First-principles data

- hexagonal ordered InSe0.5S0.5 (#186), two-dimensional crystal, 1L: PBE+D3(BJ) calculated smallest direct gap 1.815 eV
- orthorhombic TiNb2MoN4 (#25), neutral V_Mo center, vs. pure elements, 32 atoms/cell: GGA-PBEsol E_f 0.92 eV
- monoclinic ordered Sb2Se1.5Te1.5 (#6), two-dimensional crystal, 2-layer: r2SCAN+D3(BJ) EA 4.19 eV
- orthorhombic Ti2N2O (#36), (110) face, 15.6 Å thick film: PBE+U (remark: doubtful: it includes the strain energy of another functional's geometry) surface formation energy 0.32 J/m2
- tetragonal NaLiAsPN4 (#82), neutral V_Li center, vs. pure elements, 32 atoms/cell: AM05 (remark: doubtful: it includes the strain energy of another functional's geometry) E_f 4.01 eV
- monoclinic HfSn3S4Se4 (#6), two-dimensional crystal, 1L: GGA-PBE (remark: doubtful) E_vac − E_VBM 5.86 eV
- trirutile MgBi2O6: r2SCAN+D3(BJ) calculated energy gap 0.16 eV; vs expt.: band gap 1.66 eV (trirutile, powder, UV-Vis diffuse reflectance)
- monoclinic ordered GaAs0.6Sb0.4 (#8), neutral V_Ga center (site 5 of 5), vs. pure elements, 30 atoms/cell: SevenNet-0+D3(BJ) (machine-learned potential) E_f 0.96 eV